PdAg3 in Pmmn
functional: DFT-r2SCAN
unit-cell parameter a: 4.703 Å
cell parameter along the b axis: 5.760 Å
cell length c: 4.909 Å

AgGaTeSe in I212121
functional: DFT-PBEsol
calculated band gap: 0.0 eV

tetragonal FePt4 in I4/m, #87
functional: SevenNet-l3i5 (machine-learned potential)
second-order elastic constant C44: 72.79 GPa
Poisson's ratio (Voigt–Reuss–Hill average): 0.419
aggregate compressional wave velocity VP: 3.918 km/s
aggregate shear-wave velocity VS: 1.464 km/s
Debye temperature from elastic constants: 201.5 K

hexagonal yttrium fluoroselenide (YSeF) in P63/mmc, #194, (11-20) facet, 3.9 Å film
functional: vdW-DF2
E_vac − E_VBM: 6.7 eV

MgZn5Se4Te2 in P31m, (10-10) surface, 6.2 Å film
functional: DFT-HSE06
E_vac − E_VBM: 6.5 eV

tetragonal Rb5AuO2Po in P4/mmm, #123, neutral polonium monovacancy (VPo), 36-atom cell, from the pure elements
functional: DFT-HSE06
remark: doubtful: it includes the strain energy of another functional's geometry
E_form: 3.7 eV

tetragonal LaPd5Al2 in I4/mmm, #139, neutral aluminum monovacancy (VAl), 32-atom cell, from the pure elements
functional: r²SCAN+D3(BJ)-ATM+SOC
remark: doubtful: it includes the strain energy of another functional's geometry
E_form: 2.6 eV

hexagonal Ba3LaRu2O9 in P63/mmc, #194, rhenium-on-ruthenium substitution (ReRu), 1 in 4
functional: r²SCAN+D3(BJ)
net magnetic moment of the simulation cell (spin only): 4.942 μB
largest on-site spin moment: 1.022 μB

L21 TiCo2Ge (110), 4.1 Å film
functional: DFT-PBEsol
mean distance to the closest neighbouring atom: 2.322 Å
height difference between the highest and lowest nuclei in the film: 2.152 Å
minimum atomic pair distance r_min: 2.290 Å

tetragonal FeRh3Al2 (101) in P4/mmm, #123, 8.4 Å film
functional: N12
vacuum work function: 3.9 eV

rhombohedral CoPt2Al4 in R-3m, #166, neutral platinum monovacancy (VPt), 28-atom cell
functional: OFR2
density of electronic states g(E) within roughly 0.4 eV on either side of the Fermi level: 0.273 states/eV per atom

monoclinic MnAsSe (001) in P21/c, #14, 8.0 Å film
functional: DFT-PBEsol
magnetic moment per atom: 0.4 μ_B/atom

hexagonal CaAuAs (11-20) in P63mc, #186, 4.4 Å film
functional: DFT (LDA)
E_vac − E_VBM: 4.3 eV

monoclinic LaZr2CrN4 in P21/m, #11, neutral chromium monovacancy (VCr), 32-atom cell, from the pure elements
functional: MACE-MPA-0 (machine-learned potential)
E_form: 0.3 eV

tetragonal Y5Bi4Se (100) in I4/m, #87, 19.4 Å film
functional: mTASK
remark: doubtful
density of electronic states g(E) within roughly 0.2 eV on either side of the Fermi level: 0.251 states/eV per atom

β-PtO2 in Pnnm
functional: DFT-PBEsol
calculated maximum gap around the Fermi energy: 0.592 eV
calculated E_LUMO − E_HOMO: 0.592 eV
observed: PtO2 (P-3m1): band gap 1.8 eV (nanostructure, quoted from Jin et al.)